Computed values

With PBEsol, we obtain for AgH in P63mc a cell volume per atom of 10.9 Å^3/atom. Calculations on CdAl4As2P2S in #6 with PBEsol yield a cell volume per atom of 22.1 Å^3/atom. Calculations on spinel MgV2O4 in #227 with PBEsol (remark: not the ground state) yield a cell volume per atom of 10.4 Å^3/atom. Experiment gives MgV2O4 (Fd-3m) a volume of 10.66 Å³/atom (diffraction). Calculations on K3NaAu2As2 in #6 with r2SCAN yield a cell volume per atom of 27.9 Å^3/atom. With r2SCAN, we obtain for V3BC3 in Imm2 a cell volume per atom of 8.0 Å^3/atom. Calculations on V2CrC2 in #36 with r2SCAN yield a cell volume per atom of 9.5 Å^3/atom. Calculations on Co2Sn3 in #194 with r2SCAN yield a cell volume per atom of 18.3 Å^3/atom. With HSE06, we obtain for Cd4S2SeTe in #25 a cell volume per atom of 28.6 Å^3/atom. With HSE06+D3, we obtain for rhombohedral S in R-3 (+0.75% biaxial strain in the (0001) plane) a cell volume per atom of 26.3 Å^3/atom. Experiment gives unstrained S (R-3) a volume of 24.10 Å³/atom (diffraction). With SevenNet-l3i5+D3(BJ) (machine-learned potential), we obtain for BaMg2GaO4F in #140 a cell volume per atom of 12.0 Å^3/atom. Calculations on NbWNi2Rh2 in #44 with SevenNet-l3i5 (machine-learned potential) yield a cell volume per atom of 14.1 Å^3/atom. Calculations on PuSb in P63/mmc with MACE-MPA-0 (machine-learned potential) yield a cell volume per atom of 31.7 Å^3/atom. In experiments on PuSb (Fm-3m), the volume is 30.39 Å³/atom (diffraction). Calculations on Ba2SnTe3 in #15 with HSE06 yield a cell volume per atom of 40.7 Å^3/atom. With HSE06, we obtain for Sr3C in #67 (P = 1.5 GPa) a cell volume per atom of 34.1 Å^3/atom. With PBEsol, we obtain for Ir3P2 in P-4m2 a cell volume per atom of 14.2 Å^3/atom. Calculations on MgMnO3 in #63 with PBEsol (remark: not the ground state) yield a cell volume per atom of 13.5 Å^3/atom. With SevenNet-0+D3(BJ) (machine-learned potential), we obtain for SrCa4MgO6 in #12 a cell volume per atom of 13.6 Å^3/atom. Calculations on Cd3ZnSe4 in #160 with HSE06 yield a cell volume per atom of 27.5 Å^3/atom. With PBEsol, we obtain for WNb2Ge2Si4 in C2/m a cell volume per atom of 14.6 Å^3/atom. Calculations on Ni2CoCuIn2 in P3m1 (-1.5% biaxial strain in the (0001) plane) with PBEsol yield a cell volume per atom of 13.1 Å^3/atom. Calculations on PtAg in #166 (+0.5% isotropic strain within the (0001) plane) with EAM (force field) yield a cell volume per atom of 15.8 Å^3/atom. Calculations on TaCu6Al5 in #65 (+0.8% isotropic strain within the (001) plane) with HSE06 yield a cell volume per atom of 13.8 Å^3/atom. Calculations on Mg3WPd12 in P4/mmm (at 6 GPa) with EAM (force field) yield a cell volume per atom of 15.4 Å^3/atom. Calculations on Zr3AlN in #63 (under uniaxial strain of +1.5% in the [001] direction) with r2SCAN yield a cell volume per atom of 17.6 Å^3/atom.